Simulation summary

## Ba2PbHf3O9 (space group P4/mmm), -0.75% biaxial strain in the (110) plane
PET-OMat-S (machine-learned potential) results
volume: 15 Å³ per atom

## RuNi6Al (space group P4/mmm)
MACE-MPA-0 (machine-learned potential) results
volume: 12 Å³ per atom

## HfNb2TiSi4 (space group R3m)
MACE-MPA-0 (machine-learned potential) results
volume: 17 Å³ per atom

## MoCo2 (space group P6_3/mmc)
EAM (force field) results
volume: 13 Å³ per atom

## B2AsSb (space group P3m1), -0.8% biaxial strain in the (0001) plane
PBE results
volume: 16 Å³ per atom

## IrVO4 (space group P-42_1m)
SevenNet-l3i5 (machine-learned potential) results
remark: doubtful: it relaxed to a cell whose proportions differ from the given one's by over 8%
volume: 11 Å³ per atom

## Rh2P (dirhodium phosphide) (space group Fm-3m)
r2SCAN results
volume: 14 Å³ per atom
observed: volume = 13.90 Å³/atom (diffraction)

## Ga4PAs2Sb (space group Pm), -1.5% biaxial strain in the (100) plane
GFN1-xTB (tight binding) results
volume: 24 Å³ per atom